| compound | symmetry | case | functional | remark | result | experimental value |
|---|---|---|---|---|---|---|
| MoSeO4 | No. 10 | at 5 GPa | PBEsol | - | total magnetic moment per atom 0.00 Bohr magnetons per atom | - |
| M'-type lutetium tantalate | - | - | LAK | - | conduction-band effective mass 2.07 m0 | - |
| β-silicon nitride | No. 176 | -0.75% biaxial strain in the (0001) plane | PET-MAD-S 1.6 (machine-learned potential) | - | volume 10.3 Å3/atom | unstrained Si3N4 (P63/m): volume = 10.39 Å³/atom (150 K, diffraction) |
| BiMnO3 | Pm-3m | - | PBEsol | doubtful: it includes the strain energy of another functional's geometry | E − E(R3m) 84.05 meV/atom | - |
| RbZn2Al2 | I4/mmm | - | LDA | - | DOS near E_F (about ±0.2 eV) 0.532 states/eV per atom | - |
| Ti2PBr | P-6m2 | -1% biaxial strain in the (0001) plane | PET-OMAD-S (machine-learned potential) | - | strain-induced change in total energy 1.212 meV/atom; average in-plane normal stress (+ tensile, − compressive) -1.105 GPa | - |
| HfSe2 | - | sheet, +0.5% biaxial strain in its plane | PBEsol | - | average nearest-neighbor distance ⟨d_NN⟩ 2.681 angstrom; height difference Δz between the highest and lowest atoms 3.338 angstrom; shortest Se–neighbor distance in the first coordination shell 2.681 angstrom; longest Se bond length in the first coordination shell 2.681 angstrom | - |
| ordered PbHf0.5Ti0.5O3 | No. 87 | - | HSEsol | - | calculated band-gap energy 3.43 eV | - |
| PbSnCl4 | - | sheet, on the lattice of PbSnBr4 | LDA | - | calculated band-gap energy 2.26 eV | - |
| SiO2 | P3121 | +3.6% biaxial strain in the (0001) plane | LDA | - | strain-induced change in total energy 6.302 meV/atom; average in-plane normal stress (+ tensile, − compressive) 2.484 GPa | - |
| InY3Al2N6 | No. 156 | - | HSE06@PBE | - | calculated lowest direct bandgap 2.077 eV | - |
| RuFeAl2 | No. 123 | at 6 GPa | r²SCAN | - | DOS near E_F (about ±0.2 eV) 0.754 states/eV per atom; ⟨v_F⟩ 3.732 10⁵ m/s; spin polarization near the Fermi level -51.61 %; largest on-site spin moment 1.895 Bohr magnetons | - |
| B4AlSbAs4 | No. 8 | - | HSE06@PBE | - | calculated lowest direct bandgap 1.529 eV | - |
| AlB3P4 | P-43m | +4.5% uniaxial strain along [111] | HSE06 | - | calculated band-gap energy 1.29 eV | - |
| ordered PbZr0.5Ti0.5O3 | No. 25 | +1% biaxial strain in the (010) plane | RPBE | - | calculated band-gap energy 2.40 eV | - |
| KAuBr2 | No. 164 | - | optB88-vdW | - | volume 29.3 Å3/atom | - |
| w-aluminum nitride | - | -1.6% biaxial strain in the (10-10) plane | MEAM (force field) | - | strain-induced change in total energy 4.709 meV/atom; average in-plane normal stress (+ tensile, − compressive) -4.287 GPa | - |
| TaC | P63/mmc | - | r²SCAN | - | DOS near E_F (about ±0.2 eV) 0.399 states/eV per atom; ⟨v_F⟩ 6.633 10⁵ m/s | - |
| Sn2Ge5Pb | No. 160 | - | PET-OMat-S (machine-learned potential) | - | volume 29.1 Å3/atom | - |
| Hf5C5O2 | No. 12 | on the lattice of Hf5N5O2 | AM05 | - | DOS near E_F (about ±0.4 eV) 0.221 states/eV per atom | - |
| Ca8Mn3Rh2 | No. 99 | - | PBE | - | a-axis length 7.270 angstrom; c 7.108 angstrom | - |
| rosiaite-type lead metaantimonate | - | - | HSE06@PBE | - | calculated band-gap energy 3.11 eV | optical gap = 3.54 eV (taking the edge as indirect, at an unstated temperature, by diffuse reflectance, on a powder) |
| lanthanum diantimonide | No. 63 | +0.5% biaxial strain in the (001) plane | PBEsol | - | longest La bond length in the first coordination shell 3.674 angstrom; strain component in the direction normal to (001) -0.474 % | - |
| GaBP2 | P3m1 | - | PET-MAD-S 1.6 (machine-learned potential) | - | bulk modulus B_0 112 GPa | - |